DFT results

1. LaSeSn in #139, neutral antisite selenium on the tin sublattice, 30 atoms/cell: DFT-r2SCAN N(E) within ~0.4 eV of EF 0.407 states/eV per atom
2. UIr2Si2 in I4/mmm: DFT-PBEsol N(E) within ~0.4 eV of EF 1.367 states/eV per atom, maximum atom-resolved spin moment 1.615 μB; vs lab value: UIr2Si2 (P4/nmm): ordered moment = 0.1 μB (for U, neutron diffraction)
3. CN4Nb3Ta2 in #187, molybdenum atom occupying a niobium lattice site (site 2 of 2), 1 of 12 replaced: DFT-PBEsol N(E) within ~0.4 eV of EF 0.261 states/eV per atom
4. C2SnZr3 in #194, hafnium atom occupying a zirconium lattice site (3-fold site), 1 of 18 replaced: DFT-HSE06 N(E) within ~0.4 eV of EF 0.222 states/eV per atom
5. Mg2In9Ga in P4/mmm, Sn substituting for Mg, 1 in 4: DFT-PBEsol N(E) within ~0.4 eV of EF 0.425 states/eV per atom
6. Ba3Ga5 in P63/mmc: DFT-HSE06 N(E) within ~0.4 eV of EF 0.334 states/eV per atom
7. B19 PdTi in #51, platinum atom occupying a palladium lattice site, 1 of 16 replaced: DFT-r2SCAN N(E) within ~0.4 eV of EF 1.061 states/eV per atom
8. Al3Pd4Ti in #166, neutral aluminum vacancy defect (site 2 of 2), 32 atoms/cell: r²SCAN+SOC N(E) within ~0.4 eV of EF 0.509 states/eV per atom
9. Mo3NbS2Se6 in #187, iodine atom occupying a selenium lattice site (site 3 of 3), 1 of 18 replaced: rev-vdW-DF2 N(E) within ~0.4 eV of EF 0.356 states/eV per atom
10. Ti3Hf2C2N3 in C2, Ge substituting for C (next to 2 Hf and 4 Ti), 1 in 10: DFT-HSE06 N(E) within ~0.4 eV of EF 0.282 states/eV per atom
11. Al4Co in #12: vdW-DF2 N(E) within ~0.4 eV of EF 0.337 states/eV per atom
12. Ba2MoS4 in #139: DFT-r2SCAN N(E) within ~0.4 eV of EF 0.438 states/eV per atom
13. CrV5 in #65: HSE12s N(E) within ~0.4 eV of EF 0.780 states/eV per atom
14. Ca3Ni2Zn2Sb4 in P-3m1, Al substituting for Zn, 1 in 6: DFT-PBEsol N(E) within ~0.4 eV of EF 0.472 states/eV per atom
15. LiIrBi2O6 in R3: DFT-PBEsol N(E) within ~0.4 eV of EF 0.469 states/eV per atom
16. Ni9SbSi2 in #123, cobalt atom occupying a nickel lattice site (site 2 of 4), x_Co = 11.1%: mBEEF N(E) within ~0.4 eV of EF 0.666 states/eV per atom